Calculated properties

silver subfluoride (Ag2F) (P-3m1) by DFT (PBE) => cell volume per atom 15.5 Å³ per atom; vs measured: volume 14.56 Å³/atom (diffraction)